Simulation summary

PBEsol predicts that Ba2N (R-3m, #166) has a density of states within about 0.2 eV of the Fermi level of 0.670 states/eV per atom, a mean Fermi velocity of 2.784 10⁵ m/s, a Drude plasma energy (mean over directions) of 2.232 eV, a Drude plasma energy (in the basal plane) of 2.622 eV, a Drude plasma energy (along c) of 1.091 eV and a resistivity times mean free path, ρλ (mean over directions) of 29.36 10⁻¹⁶ Ω m².
PBEsol predicts that Pt2Al3 (P-3m1, #164) (same cell size and shape as Pt2Cu3) has a density of states within about 0.2 eV of the Fermi level of 0.166 states/eV per atom.
MS2 gives YP (Fm-3m, #225) a density of states within about 0.2 eV of the Fermi level of 0.078 states/eV per atom.
As measured, Re (P63/mmc) has a shear modulus of 178 GPa. As measured, Re (hcp, P63/mmc) has a Young's modulus of 460.91 GPa (annealed). PBEsol gives fcc Re a density of states within about 0.2 eV of the Fermi level of 0.839 states/eV per atom, a mean Fermi velocity of 7.448 10⁵ m/s, a shear modulus (Hill average) of 199.7 GPa, a Young's modulus (Hill average) of 511.8 GPa, an elastic constant C11 of 596.0 GPa and an elastic constant C12 of 287.1 GPa.
As measured, CoSi2 (Fm-3m) at ambient pressure has a plasma energy of 5.8 eV (optical). PBEsol gives CaF2-type CoSi2 (at a pressure of 8 GPa) a density of states within about 0.2 eV of the Fermi level of 0.324 states/eV per atom, a mean Fermi velocity of 7.736 10⁵ m/s, a Drude plasma energy (mean over directions) of 6.612 eV and a resistivity times mean free path, ρλ (mean over directions) of 9.021 10⁻¹⁶ Ω m².
LDA predicts that TiAgCuAl (P4mm, #99) has a density of states within about 0.2 eV of the Fermi level of 0.719 states/eV per atom and a mean Fermi velocity of 3.733 10⁵ m/s.
PBEsol predicts that TaWMoAl (F-43m, #216) has a density of states within about 0.2 eV of the Fermi level of 1.051 states/eV per atom, a mean Fermi velocity of 3.618 10⁵ m/s, a shear modulus (Hill average) of 39.87 GPa, a Young's modulus (Hill average) of 113.0 GPa, an elastic constant C11 of 234.2 GPa and an elastic constant C12 of 220.9 GPa.
LDA gives TaWNbRu (F-43m, #216) a density of states within about 0.2 eV of the Fermi level of 0.520 states/eV per atom and a mean Fermi velocity of 3.323 10⁵ m/s.
PBEsol gives CrB-type NiB (+3% (001) biaxial strain) a density of states within about 0.2 eV of the Fermi level of 0.302 states/eV per atom, a mean Fermi velocity of 4.335 10⁵ m/s, a Drude plasma energy (mean over directions) of 4.818 eV, a resistivity times mean free path, ρλ (mean over directions) of 10.93 10⁻¹⁶ Ω m², an energy relative to the unstrained cell of 18.65 meV/atom and a mean in-plane stress, positive in tension of 12.18 GPa.
PBEsol predicts that WSiAs (P4/nmm, #129) (same cell size and shape as NbSiAs) has a density of states within about 0.2 eV of the Fermi level of 0.512 states/eV per atom, a Drude plasma energy (mean over directions) of 4.266 eV, a Drude plasma energy (in the basal plane) of 4.299 eV, a Drude plasma energy (along c) of 4.200 eV, a resistivity times mean free path, ρλ (mean over directions) of 12.38 10⁻¹⁶ Ω m² and a resistivity times mean free path, ρλ (in the basal plane) of 12.31 10⁻¹⁶ Ω m².
When Pd (Fm-3m) at ambient pressure is measured, the plasma energy is 5.5 eV. PBEsol gives face-centered cubic Pd (at a pressure of 15 GPa) a density of states within about 0.2 eV of the Fermi level of 1.985 states/eV per atom, a mean Fermi velocity of 3.209 10⁵ m/s, a Drude plasma energy (mean over directions) of 7.978 eV and a resistivity times mean free path, ρλ (mean over directions) of 3.832 10⁻¹⁶ Ω m².
r2SCAN gives ZrRuNiSi2 (I-4m2, #119) a density of states within about 0.2 eV of the Fermi level of 0.442 states/eV per atom.
As measured, MgB2 (P6/mmm) has a plasma energy of 6.3 eV (roughly, along c, from the spectral weight below 1.7 eV, at room temperature, by ellipsometry and reflectivity, on a single crystal). As measured, MgB2 (P6/mmm) at ambient pressure has a plasma energy of 6.3 eV (in the basal plane, 295 K, ellipsometry and reflectivity). PBEsol gives AlB2-type MgB2 (P6/mmm) (at 5 GPa) a density of states within about 0.2 eV of the Fermi level of 0.228 states/eV per atom, a mean Fermi velocity of 8.515 10⁵ m/s, a Drude plasma energy (mean over directions) of 7.251 eV, a Drude plasma energy (in the basal plane) of 7.373 eV, a Drude plasma energy (along c) of 7.000 eV and a resistivity times mean free path, ρλ (mean over directions) of 8.720 10⁻¹⁶ Ω m².
PBE predicts that Pt2Si3 (P-3m1) has a density of states within about 0.2 eV of the Fermi level of 0.432 states/eV per atom.
r2SCAN predicts that NiCuAl2 (P4/mmm, #123) (same cell size and shape as RuCuAl2) has a density of states within about 0.2 eV of the Fermi level of 0.255 states/eV per atom and a mean Fermi velocity of 8.870 10⁵ m/s.
PBEsol predicts that LaRhGa3 (I4mm, #107) has a density of states within about 0.2 eV of the Fermi level of 0.598 states/eV per atom, a shear modulus (Hill average) of 30.82 GPa, a Young's modulus (Hill average) of 83.47 GPa, an elastic constant C11 of 134.2 GPa, an elastic constant C12 of 56.77 GPa and an elastic constant C13 of 85.83 GPa.
PBEsol predicts that YGa2 (P6/mmm, #191) has a density of states within about 0.2 eV of the Fermi level of 0.418 states/eV per atom, a mean Fermi velocity of 6.321 10⁵ m/s, a shear modulus (Hill average) of 58.74 GPa, a Young's modulus (Hill average) of 142.0 GPa, an elastic constant C11 of 190.1 GPa and an elastic constant C12 of 54.81 GPa.
r2SCAN+D3(BJ) predicts that L12 Ag3In (at a pressure of 7.5 GPa) (remark: doubtful) has a density of states within about 0.2 eV of the Fermi level of 0.263 states/eV per atom.
PBEsol gives TaRuCo2 (P4/mmm, #123) a density of states within about 0.2 eV of the Fermi level of 1.030 states/eV per atom, a mean Fermi velocity of 3.232 10⁵ m/s, a shear modulus (Hill average) of 139.5 GPa, a Young's modulus (Hill average) of 359.5 GPa, an elastic constant C11 of 401.8 GPa and an elastic constant C12 of 256.4 GPa.
PBEsol gives Hf2NbCN2 (P-3m1) a density of states within about 0.2 eV of the Fermi level of 0.311 states/eV per atom, a shear modulus (Hill average) of 185.9 GPa, a Young's modulus (Hill average) of 458.8 GPa, an elastic constant C11 of 523.2 GPa, an elastic constant C12 of 146.5 GPa and an elastic constant C13 of 191.0 GPa.
LDA predicts that Co2ZrSi2 (I4/mmm, #139) (at a pressure of 10 GPa) has a density of states within about 0.2 eV of the Fermi level of 0.462 states/eV per atom.
PBEsol gives MoB (P-6m2) (on the lattice of MoC) a density of states within about 0.2 eV of the Fermi level of 0.782 states/eV per atom, a mean Fermi velocity of 4.852 10⁵ m/s, a Drude plasma energy (mean over directions) of 7.596 eV, a Drude plasma energy (in the basal plane) of 6.921 eV, a Drude plasma energy (along c) of 8.792 eV and a resistivity times mean free path, ρλ (mean over directions) of 4.855 10⁻¹⁶ Ω m².
r2SCAN predicts that Li2CuSn (F-43m, #216) has a density of states within about 0.2 eV of the Fermi level of 0.252 states/eV per atom, a mean Fermi velocity of 10.23 10⁵ m/s, a shear modulus (Hill average) of 37.24 GPa, a Young's modulus (Hill average) of 91.62 GPa, an elastic constant C11 of 81.63 GPa and an elastic constant C12 of 44.09 GPa.
PBEsol gives CaCu2Si2 (I4/mmm) a density of states within about 0.2 eV of the Fermi level of 0.300 states/eV per atom, a shear modulus (Hill average) of 59.11 GPa, a Young's modulus (Hill average) of 148.7 GPa, an elastic constant C11 of 188.4 GPa, an elastic constant C12 of 30.65 GPa and an elastic constant C13 of 75.10 GPa.